Calculated properties

## tetragonal Cd<sub>2</sub>ZnSe<sub>3</sub> [I-4m2], +1% (001) biaxial strain
DFT-r2SCAN results
mean electron effective mass: 0.10 m_e

## Mg3Cu2O4Cl2 [I4/mmm]
DFT (LDA) results
density of states within about 0.4 eV of the Fermi level: 0.141 states/eV per atom

## hexagonal ordered CuIn<sub>0.5</sub>Ga<sub>0.5</sub>O<sub>2</sub> [P-6m2]
r2SCAN+D4 results
volume: 12.2 Å³/atom

## rock-salt LuTe [Fm-3m]
DFT-PBE results
volume: 27.6 Å³/atom
experiment: volume = 26.48 Å³/atom (diffraction)

## orthorhombic ordered Cd<sub>0.5</sub>Hg<sub>0.5</sub>S<sub>0.5</sub>Te<sub>0.5</sub> [Pmm2], +1% (001) biaxial strain
DFT-r2SCAN results
volume: 30.5 Å³/atom

## tetragonal NaSbTe<sub>2</sub> [P4/mmm]
PET-OMat-S (machine-learned potential) results
volume: 30.7 Å³/atom

## WO3 [P-421m], +1% uniaxial strain along [110]
DFT-PBEsol results
energy relative to the unstrained cell: 0.684 meV/atom
uniaxial stress, positive in tension: 1.586 GPa

## tetragonal LAO [I4/mcm]
DFT-PBEsol results
computed smallest direct gap: 3.560 eV
experiment: LaAlO3 (R-3c): band gap = 5.6 eV (single crystal, optical measurement)

## TaCoRe [P3m1]
AM05 results
net magnetic moment: 0.68 μB/atom

## NbSSe, atomically thin sheet, ΔL/L<sub>0</sub> = +1.5% along the in-plane direction orthogonal to a shortest lattice vector, other dimensions clamped
DFT-r2SCAN results
density of states within about 0.2 eV of the Fermi level: 0.943 states/eV per atom
energy relative to the unstrained cell: 2.489 meV/atom
uniaxial stress, positive in tension: 1.486 N/m

## Ni2SnBi [P-6m2], on the lattice of Cu2SnBi
DFT-PBEsol results
mean distance to the nearest neighbour: 2.611 Å
mean distance from the Ni site to its 8 nearest neighbours: 2.698 Å

## AlOI [Pmmn]
optB88-vdW results
computed band gap: 1.88 eV

## Ca2PH [P-6m2], at 6 GPa
optB88-vdW results
computed band gap: 1.42 eV

## hexagonal IrCoGe [P6<sub>3</sub>/mmc]
DFT-PBEsol results
density of states within about 0.2 eV of the Fermi level: 0.699 states/eV per atom

## monoclinic Na<sub>2</sub>CoNiO<sub>3</sub> [C2/c]
DFT-r2SCAN results
largest spin moment on one atom: 2.530 μB

## Ruddlesden-Popper Sr2SnO4 [I4/mmm], +1.6% biaxial strain in the (110) plane, other dimensions held
mBJ results
computed smallest direct gap: 4.483 eV
experiment: unstrained Sr2SnO4 (Cmce): optical gap = 4.6 eV (roughly, at an unstated temperature, by optical absorption)

## wurtzite SiGe [P63mc]
DFT-PBEsol results
volume: 21.4 Å³/atom

## trigonal GeSi<sub>2</sub> [P3m1], under uniaxial strain of +2% in the [0001] direction
DFT-PBEsol results
computed band gap: 0.36 eV

## Mg3Zn5Te8 [Pmm2], Pmm2 order with 54% unlike pairs
PET-MAD-S 1.6 (machine-learned potential) results
formation energy: -0.77 eV/atom

## cubic perovskite STO, +0.8% (001) biaxial strain
rigid-ion Morse (force field) results
volume: 12.2 Å³/atom
experiment: unstrained SrTiO3 (Pm-3m): volume = 11.91 Å³/atom (diffraction)

## hexagonal silicon dioxide [P6<sub>3</sub>22], P = 8 GPa
HSE06@PBE results
computed band gap: 7.48 eV
experiment: SiO2 (α-quartz, P3121) at ambient pressure: band gap = 8.9 eV

## trigonal magnesium silicon nitride [P3m1]
GW (G₀W₀@PBE) results
computed band gap: 3.17 eV
experiment: MgSiN2 (wurtzite-type superstructure, orthorhombic, Pna21): band gap = 5.6 eV (powder, X-ray absorption and emission spectroscopy)

## zinc-blende gallium(III) nitride, +1% (001) biaxial strain
HSE06@PBE results
computed smallest direct gap: 2.884 eV
experiment: unstrained GaN (zincblende, F-43m): band gap = 3.28 eV (0 K)

## InTe, sheet, on the lattice of InSe
HSE06@PBE results
computed smallest direct gap: 2.449 eV